Q: What does DFT (r2SCAN) give for AsO4Sc [I4_1/a]?
A: The theoretical energy band gap is 4.25 eV.

Task: estimate the hybrid DFT (HSE06) result for CdHg4MgTe6 [P3m1] (biaxial ε∥ = +1.5%, (0001) plane).
Answer: theoretical smallest direct gap 0.355 eV, E(ε) − E(0) 3.700 meV atom⁻¹ and mean in-plane stress (negative in compression) 1.211 GPa

Q: What does evGW0@r2SCAN give for Ru2SiZr [Fm-3m] (-2% uniaxial strain parallel to [001])?
A: The theoretical energy band gap is 0.49 eV.

Task: estimate the hybrid DFT (HSE06) result for CdIn2SiO6 [R3].
Answer: theoretical energy band gap 3.02 eV

Task: estimate the DFT (PBEsol) result for Ag2AuF6Na3 [C2/m] (remark: doubtful).
Answer: direction-averaged hole mass mh (harmonic mean) 5.713 m0

Task: estimate the PET-OMat-S (machine-learned potential) result for Si6Ta2V [C222].
Answer: cell volume per atom 14.1 Å3/atom

Q: What does PET-OMat-S (machine-learned potential) give for chalcopyrite As2BeSi [I-42d]?
A: The cell volume per atom is 19.4 Å3/atom.

Q: What does r2SCAN+rVV10 give for Ca2GaNiPt [Imm2] (pressurized to 3 GPa)?
A: The cell volume per atom is 19.2 Å3/atom.

Task: estimate the HSE12s result for Ni6Si4Ta [P-6m2].
Answer: cell volume per atom 11.5 Å3/atom

Task: estimate the PET-MAD-S 1.6 (machine-learned potential) result for GeHf2Pt2Sn [R3m] (remark: without LO-TO splitting).
Answer: top zone-centre optical mode 188 cm^-1

Task: estimate the hybrid DFT (HSE06) result for BiInS3 [P21/m].
Answer: theoretical energy band gap 1.95 eV
In experiments on BiInS3 (Pnma), the band gap is 1.3 eV (film, 500 nm, optical absorption).

Q: What does DFT (PBEsol) give for CaIr2Zr2 [I4/mmm] (remark: without LO-TO splitting)?
A: The top zone-centre optical mode is 238 cm^-1.

Task: estimate the DFT (r2SCAN) result for RhPt2Al4 [R-3m].
Answer: bulk resistivity at room temperature 4.5 μΩ cm

Q: What does DFT (PBEsol) give for C2SiTi [P3m1]?
A: The elastic-constant Debye temperature TD is 685.5 K.

Task: estimate the DFT (r2SCAN) result for CaLaIn4 [Imm2] (-2% uniaxial strain along [100]).
Answer: cell volume per atom 27.7 Å3/atom

Q: What does LAK give for AlCaMgZn [F-43m] (pressurized to 6 GPa)?
A: The electronic DOS in a window of about ±0.2 eV centered on the Fermi energy is 0.253 states/eV per atom and the average electron speed at the Fermi level is 10.46 10⁵ m/s.

Q: What does hybrid DFT (HSE06) give for Cl4Cs2KRb [P2/m]?
A: The theoretical energy band gap is 6.20 eV.

Task: estimate the PET-OMAD-S (machine-learned potential) result for Al2Bi5In4P [P3m1].
Answer: lowest zone-centre optic mode frequency (negative when imaginary) 17.73 cm^-1

Task: estimate the DFT (PBEsol) result for AgCuIn2Ni2 [P3m1] (biaxial ε∥ = -2%, (11-20) plane).
Answer: cell volume per atom 14.5 Å3/atom

Q: What does optB86b-vdW give for IrMnNbNi [Pmmm]?
A: The total magnetic moment per atom is 0.61 Bohr magnetons per atom.

Q: What does PET-OMAD-S (machine-learned potential) give for HgS4Te2Zn5 [R3] (sheared by +3% between the [11-20] and [0001] axes) (remark: without LO-TO splitting)?
A: The top zone-centre optical mode is 316 cm^-1.

Q: What does DFT (PBEsol) give for AlZn3 [P-1]?
A: The electronic DOS in a window of about ±0.4 eV centered on the Fermi energy is 0.286 states/eV per atom.

Q: What does PBEsol+SOC give for InNdNi4 [F-43m]?
A: The electronic DOS in a window of about ±0.2 eV centered on the Fermi energy is 1.622 states/eV per atom, the largest single-site spin moment (m_max) is 2.834 μB and the maximum absolute m_orb over all atomic sites is 2.479 μB.

Task: estimate the rev-vdW-DF2 result for Ca2PdIn [P4/mmm].
Answer: E_form -0.56 eV atom⁻¹